Computed values

[rev-vdW-DF2] ordered Ta₀.₅Nb₀.₅S₂ in P6̄m2: elastic stiffness constant C33 = 58.01 GPa, elastic stiffness constant C44 = 19.16 GPa
[WC] wurtzite boron monophosphide: elastic stiffness constant C33 = 464.6 GPa, elastic stiffness constant C44 = 134.0 GPa
[vdW-DF-C09] YH₂F in P4/mmm: elastic stiffness constant C33 = 224.3 GPa, elastic stiffness constant C44 = 6.60 GPa
[PBEsol] CaSnO2 in P4mm: elastic stiffness constant C33 = 23.41 GPa, elastic stiffness constant C44 = 2.69 GPa
[r2SCAN+D4] t-tellurium: elastic stiffness constant C33 = 68.87 GPa, elastic stiffness constant C44 = 30.49 GPa, Hill-averaged Poisson ratio = 0.218, polycrystalline longitudinal elastic wave velocity v_l = 2.598 km/s, isotropic aggregate V_S = 1.560 km/s, Debye temperature from elastic wave velocities = 157.6 K; vs expt.: C33 72.2 GPa (trigonal, adiabatic), C44 31.2 GPa (trigonal, single crystal, constant electric field), Poisson's ratio 0.33 (hexagonal), longitudinal speed of sound 2610 m/s, or 2.61 km/s (hexagonal, 293 K), transverse speed of sound 1.41 km/s (polycrystal, 98% dense, ultrasonic pulse-echo), Debye temperature 153 K (trigonal)
[GFN1-xTB (tight binding)] SiGe in P3m1: elastic stiffness constant C33 = 151.0 GPa, elastic stiffness constant C44 = 29.59 GPa
[LDA] 1T-hafnium(IV) selenide in P3̄m1: elastic stiffness constant C33 = 51.63 GPa, elastic stiffness constant C44 = 15.04 GPa, Hill-averaged Poisson ratio = 0.205
[PBE+D3(BJ)] InTe in P63/mmc: elastic stiffness constant C33 = 37.48 GPa, elastic stiffness constant C44 = 9.54 GPa, Hill-averaged Poisson ratio = 0.261